Computed values

When Pr$_{2}$SeH$_{4}$ (space group R$\bar{3}$m) is calculated with PBEsol, the density of states within about 0.2 eV of the Fermi energy is 1.984 states/eV per atom, the DOS spin polarization near E$_{F}$ is 100 % and the max. atomic spin moment m$_{s}$ is 1.856 μB.

When Fe$_{8}$Au (space group Immm) (FM state) is calculated with PBEsol, the formation energy per atom is 0.09 eV atom⁻¹.

When Ba2LaBiO6 (space group C2/m) is calculated with r²SCAN, the formation energy per atom is -2.65 eV atom⁻¹.

When Eu$_{2}$H$_{3}$Cl (space group P$\bar{3}$m1) is calculated with M06-SX, the max. atomic spin moment m$_{s}$ is 6.786 μB.

We ran AM05 on ordered Ba$_{0.5}$Sr$_{0.5}$RuO$_{3}$ (space group P6$_{3}$/mmc) and found that its calculated band gap is 0.00 eV.

We ran SCAN+rVV10 on NiIr$_{5}$ (space group Cmmm) (under biaxial strain of -1% in the (001) plane) and found that its density of states within about 0.2 eV of the Fermi energy is 1.217 states/eV per atom.

When BaScCoO6 (space group P312) (on the lattice of BaScIrO6) is calculated with PBEsol, the density of states within about 0.2 eV of the Fermi energy is 0.611 states/eV per atom, the DOS spin polarization near E$_{F}$ is -99.89 % and the max. atomic spin moment m$_{s}$ is 1.540 μB.

When Ca$_{2}$LaYGa$_{4}$Si$_{4}$ (space group C2/m) is calculated with r²SCAN, the atomic volume is 21.5 Å^3/atom.

When LiPd$_{2}$Zn (space group Fm$\bar{3}$m) is calculated with HSEsol, the calculated band gap is 0.00 eV.

When MnAu$_{2}$Sn (space group Fm$\bar{3}$m) (uniaxial ε_[111] = +1.5%, ε$_{⊥}$ = 0) is calculated with PBEsol, the net spin moment is 1.04 Bohr magnetons per atom.

We ran PBEsol on RbGeBi (space group P6$_{3}$mc) (sheared by +3.6% between the [1$\bar{1}$00] and [0001] axes) and found that its strain energy per atom is 1.899 meV atom⁻¹ and its shearing stress (τ) is 0.475 GPa.

We ran LDA on ordered Al$_{0.5}$Ga$_{0.5}$ (space group R$\bar{3}$m) and found that its softest optical mode frequency at q = 0 (negative if unstable) is 92.56 cm⁻¹.

We ran PBEsol on MnCoPtNi (space group Pmmm) and found that its formation energy per atom is -0.12 eV atom⁻¹.

In the lab, unstrained MoGe2 (Pnma) shows a volume of 15.65 Å³/atom (diffraction). We ran SG4 on β-MoGe$_{2}$ (space group I4/mmm) (under biaxial strain of -2.4% in the (100) plane) and found that its atomic volume is 14.3 Å^3/atom.

We ran PBEsol on Ce$_{3}$Pt$_{4}$Ge$_{2}$Si$_{2}$ (space group Immm) (external pressure of 4.5 GPa) and found that its net spin moment is 0.02 Bohr magnetons per atom.

We ran HSE06 on La$_{3}$RuSi (space group Pm$\bar{3}$m) and found that its density of states within about 0.2 eV of the Fermi energy is 0.367 states/eV per atom.